First-principles data

evGW0@r2SCAN gives Rb2SBr4I2 [C2/m] a calculated energy band gap of 2.3 eV. WC gives Fe3AlSi2 [P4/mmm] a calculated energy band gap of 0.0 eV. LC-ωPBE gives F [R-3m] (4 GPa) (remark: doubtful: the result may owe much to the strain of another method's geometry) a calculated energy band gap of 11.6 eV. MS0 gives SbI3Br2Cl6 [P-1] (3 GPa) a calculated energy band gap of 1.3 eV. HISS predicts that the rubidium gold silicide RbAu3Si [R3m] (+0.5% (11-20) biaxial strain) has a calculated energy band gap of 0.3 eV. r2SCAN+SOC predicts that intermetallic TaIr2Cu [I4/mmm] (-1.6% (001) biaxial strain) has a calculated energy band gap of 0.0 eV. PBEsol+D3(BJ) gives the mercury zinc sulfide HgZn3S4 [Cm] (1.5 GPa) a calculated energy band gap of 1.3 eV. LDA predicts that the magnesium sulfide MgS2 [Pa-3] has a calculated energy band gap of 2.3 eV. HSE gives the potassium lanthanum yttrium oxide K2LaYO4 [P2/m] ([010]–[001] shear strain: +1.12%) a calculated energy band gap of 5.1 eV. HSE gives Cd2Be2S3Se [R3m] a calculated energy band gap of 2.6 eV. HSEsol gives Fr2MnI2Cl4 [I4/mmm] (+0.5% (001) biaxial strain) a calculated energy band gap of 0.8 eV. When Si0.5Ge0.5 (alloy, amorphous) is measured, the optical gap is 1.43 eV (film, hydrogenated a-Si,Ge:H, about 50 at.% Ge, magnetron sputtered, Tauc plot). HSE gives zinc-blende SiGe (+2% (110) biaxial strain, out-of-plane dimension fixed) a calculated energy band gap of 1.0 eV. In experiments on Cs2NaInCl6 (Fm-3m), the optical gap is 4.9 eV (powder, UV-vis absorption). HSE predicts that the cesium sodium indium chloride Cs2NaInCl6 [Fm-3m] has a calculated energy band gap of 4.5 eV. LDA predicts that MgZn4SeTe4 [Imm2] (ε_[001] = +2.4%, uniaxial) has a calculated energy band gap of 1.2 eV. Experiment gives Al0.8In0.2N (alloy, P63mc) a band gap of 4.24 eV (film, along c, 300 K, spectroscopic ellipsometry). HSE gives the indium aluminum nitride InAl4N5 [I-4] a calculated energy band gap of 4.1 eV. HSE predicts that Li2CdGeSe2Te2 [Fmm2] has a calculated energy band gap of 1.4 eV. r2SCAN+rVV10 gives intermetallic AuSn2Bi3 [Cc] a calculated energy band gap of 0.0 eV. HSE gives BaBiO2I [I4mm] ([100]–[001] shear strain: +4.5%) a calculated energy band gap of 2.9 eV. Measurements on InSbSe3 (α, orthorhombic) find a band gap of 1.1 eV. evGW@r2SCAN gives InSbSe3 [Cmc2_1] a calculated energy band gap of 0.7 eV. As measured, HfPd2Al (Fm-3m) has a band gap of 0 eV (L2_1, a metal, no gap). TASK gives Heusler HfPd2Al [Fm-3m] a calculated energy band gap of 0.0 eV. Measurements on InAs (wurtzite, P63mc) find a band gap of 0.48 eV (nanostructure, 10 K, polarized photocurrent spectroscopy). rMS-RPBEl predicts that wurtzite InAs [P63mc] has a calculated energy band gap of 0.0 eV. mBJ predicts that Al2B4N3P3 [C222] (ε_[100] = +1.5%, uniaxial) has a calculated energy band gap of 1.1 eV. HSEsol gives the magnesium cadmium zinc oxide MgCdZnO3 [P2_1/m] a calculated energy band gap of 2.5 eV. HSE06+D3(BJ) gives CoAsO4 [C2/m] (+2.4% biaxial strain in the (100) plane) a calculated energy band gap of 4.0 eV. Measurements on unstrained V2O5 (Pmmn) find an optical gap of 2.31 eV (powder, diffuse reflectance). r²SCAN gives B-V2O5 [C2/c] (+1.5% biaxial strain in the (010) plane) a calculated energy band gap of 1.6 eV. r2SCAN+SOC gives Pb2SiGe3 [Cm] (at 2 GPa) a calculated energy band gap of 0.0 eV. HISS gives intermetallic ZrV4W [F-43m] (3 GPa) a calculated energy band gap of 0.0 eV. HSE gives SrCaTi2SnO8 [Cm] a calculated energy band gap of 4.7 eV. HSE gives the lanthanum manganese cobalt phosphide LaMnCoP2 [I-4m2] (lattice parameters set to SrMnCoP2 values) a calculated energy band gap of 0.0 eV. OFR2 gives intermetallic Mo3Co2Ni [P-6m2] a calculated energy band gap of 0.0 eV. AM05 gives Pb2SnS3 [Immm] (+1.5% biaxial strain in the (010) plane) (remark: doubtful: the gap is so narrow that the bands may be crossed or inverted) a calculated energy band gap of 0.1 eV. B3PW91 gives GaB2P3 [P3m1] a calculated energy band gap of 1.3 eV.